Computed values

hybrid DFT (HSE06) predicts that MgZrTeO6 (#149) (ε_biax = +1% in the (11-20) plane) has a volume of 12.2 Å³ per atom. DFT (PBEsol) predicts that the lead cadmium selenide PbCd5Se6 (#146) has a volume of 29.6 Å³ per atom. HSEsol predicts that ZrTiSi2O8 (#119) has a volume of 10.1 Å³ per atom. As measured, unstrained TaS2 (P63/mmc) has a volume of 19.18 Å³/atom (diffraction). HSE06+D3(BJ) gives 2H-TaS2 (P63/mmc) (-1.5% biaxial strain in the (0001) plane) a volume of 17.5 Å³ per atom.